Calculated properties

r²SCAN gives hexagonal MgCo3Ru3P4 (P-6m2) a Co NQCC (absolute value) of 34.6 MHz, a Co NQR frequency ν_NQR (highest line) of 7.10 MHz, a V_zz at the Ru nucleus of 7.06 ×10²¹ V/m², a η of the EFG at Ru of 0.61, a Ru NQCC (absolute value) of 78.5 MHz and a Ru NQR frequency ν_NQR (highest line) of 22.1 MHz.
r2SCAN+rVV10 predicts that tetragonal Cs2SrCaSb2 (P-4m2) has a minimum calcium–antimony bond distance d_min of 3.24 angstrom, a minimum strontium–antimony bond distance d_min of 3.24 angstrom and a minimum cesium–antimony bond distance d_min of 3.86 angstrom.
r2SCAN+rVV10 predicts that rhombohedral AgSbS3 (R-3) has an effective mass of electrons of 0.16 m_0.
r²SCAN gives La3Ru2Ge7 (Cmmm) a mean Bader charge on lanthanum atoms of 1.50 e, a mean Bader charge on ruthenium atoms of -0.79 e and a mean Bader charge on germanium atoms of -0.42 e.
r²SCAN predicts that tin-119 Mössbauer spectra of orthorhombic Li4SnSe4 (Pnma) has a Sn Mössbauer isomer shift with respect to CaSnO3 or SnO2 of 1.49 mm/s, a nuclear quadrupole splitting of Sn of -0.36 mm/s, a V_zz at the Sn nucleus of 4.31 ×10²¹ V/m² and a η of the EFG at Sn of 0.07.
r2SCAN+rVV10 gives Rb2OSeCl4 (Cmcm) an energy separation between the two highest valence bands of 0.00 eV.
r²SCAN predicts that hexagonal Mo2MnFe3 (P63/mmc) has a ΔE_f of 0.14 eV/atom.
r²SCAN gives orthorhombic Sr2Pt (Pnnm) an ε_2 at 3 eV excluding the intraband (Drude) term of 4.5 and an ε_2 at 5 eV excluding the intraband (Drude) term of 2.6.
r2SCAN + SOC predicts that Ta4Co5Sb5 (I-4) has an E_g (r2SCAN+SOC) of 1.20 eV.
r²SCAN gives monoclinic Au4GaBi2Sb (P2/m) a ΔE_f of -0.02 eV/atom.
r²SCAN gives VMoB2 (Amm2) an elastic stiffness constant C11 of 614 GPa, an elastic stiffness constant C12 of 168 GPa, an elastic stiffness constant C13 of 155 GPa, an elastic stiffness constant C22 of 542 GPa, an elastic stiffness constant C23 of 183 GPa and an elastic stiffness constant C33 of 602 GPa.
r²SCAN predicts that orthorhombic ThFe2SiC (Cmcm) has a density of states at the Fermi level of 0.14 per eV per atom.
r2SCAN+rVV10 gives Sr5Sb4 (Cmce) a bulk modulus of 36 GPa.
r2SCAN shifted to the HSE06 gap predicts that rhombohedral Sr3LaNb3O12 (R3) has a refractive index at 589 nm (E ⊥ c) of 2.20 and a real part of the refractive index for E ∥ c at 589 nm of 2.05.
r²SCAN gives tetragonal MgIrTaO6 (P42nm) a V/N of 11.1 Å3/atom.
r2SCAN+rVV10 gives orthorhombic NdTe3 (Cmcm) a C_abs/V of a small sphere in water (400–700 nm) of 23 μm²/μm³ and a C_abs/V of a small sphere in water (700–1350 nm) of 2.0 μm²/μm³.
r²SCAN predicts that trigonal CaMg2OsH8 (P-3m1) has a conduction-band effective mass parallel to the ab plane of 0.85 m_0 and a m_e*[001] of 0.71 m_0.
r²SCAN predicts that Li4Ga3Si3O12Cl (P-43n) has a mean Bader atomic volume of lithium of 3.5 Å³, a mean Bader atomic volume of gallium of 8.7 Å³, a mean Bader atomic volume of silicon of 2.8 Å³, a mean Bader atomic volume of oxygen of 17.7 Å³ and a mean Bader atomic volume of chlorine of 43.8 Å³.
r²SCAN gives tetragonal Ca2Ni4Ge3Sb (P-4m2) a G of 39.3 GPa, a Young's modulus of 105 GPa, a Poisson's ratio σ of 0.33, a crystal density of 6.39 g/cm3, a bulk modulus B of 102 GPa and a universal elastic anisotropy index of 0.22.
r²SCAN gives Bi2HfF11 (Ibam) a crystal density of 6.13 g/cm3.
r²SCAN predicts that tetragonal Sc2ReSi2 (P4/mbm) has a C_abs/V of a small sphere in water (400–700 nm) of 14 μm²/μm³ and a C_abs/V of a small sphere in water (700–1350 nm) of 5.0 μm²/μm³.
r²SCAN predicts that rhombohedral Zr2SnN (R-3m) has a density of states at the Fermi level of 0.45 per eV per atom.
r²SCAN gives rhombohedral Cu3TeS3Br (R3m) a ΔE_f of -0.23 eV/atom.
r2SCAN+rVV10 predicts that trigonal HfTi4Se10 (P-3m1) has a G of 25.1 GPa, a Young's modulus of 61.2 GPa, a Poisson's ratio σ of 0.22, a crystal density of 5.66 g/cm3, a bulk modulus B of 30.4 GPa and a universal elastic anisotropy index of 2.7.
r²SCAN predicts that cubic ScAg3 (Pm-3n) has a V/N of 18.2 Å3/atom.
r²SCAN gives triclinic Pd4Au2Sn (P1) a DOS at the Fermi level (SOC included) of 0.33 per eV per atom.
r2SCAN+rVV10 gives Sr4GeAs4 (P42/nmc) an elastic stiffness constant C11 of 84.2 GPa, an elastic stiffness constant C12 of 35.0 GPa, an elastic stiffness constant C13 of 25.1 GPa, an elastic stiffness constant C33 of 82.6 GPa, an elastic stiffness constant C44 of 24.4 GPa and an elastic stiffness constant C66 of 40.8 GPa.
r2SCAN+rVV10 shifted to the HSE06 gap predicts that monoclinic Na4ThSe4 (C2/m) has a direct absorption onset at α = 1 μm⁻¹ of 3.07 eV, a calculated offset of the absorption onset above the band gap of 0.16 eV, a direct absorption onset at α = 10 μm⁻¹ of 3.67 eV, a 589 nm absorption coefficient due to k-conserving transitions of 0.00 per μm and an ideal solar cell efficiency for a 0.5 μm thick absorber with direct absorption only of 3.7 %.
r²SCAN gives hcp Gd (P63/mmc) a V_zz at the Gd nucleus of 1.52 ×10²¹ V/m², a η of the EFG at Gd of 0.00, a Gd NQCC (absolute value) of 46.8 MHz and a Gd NQR frequency ν_NQR (highest line) of 23.4 MHz. Experiment gives it a quadrupole coupling of 108 MHz (for Gd, for ¹⁵⁵Gd, at 4.2 K, by Mössbauer spectroscopy, on a polycrystal).
r²SCAN predicts that orthorhombic Ca2Au3Al (Fmmm) has a minimum gold–aluminum bond distance d_min of 2.50 angstrom and a minimum calcium–gold bond distance d_min of 3.16 angstrom.
r²SCAN gives TaMo6 (R-3) a density of states at the Fermi level of 0.49 per eV per atom.
r2SCAN+rVV10 gives Na3VO2(HIO6)·5H2O (P-1) an electron effective mass m* (in-plane) of 31 m_0, a m*_DOS (electrons) of 14 m_0, a conduction band effective density of states N_c at 300 K of 1.3e+21 cm⁻³, a ΔE to next CB of 0.21 eV, a valence-band hole effective mass of 43 m_0 and an in-plane hole mass of 35 m_0.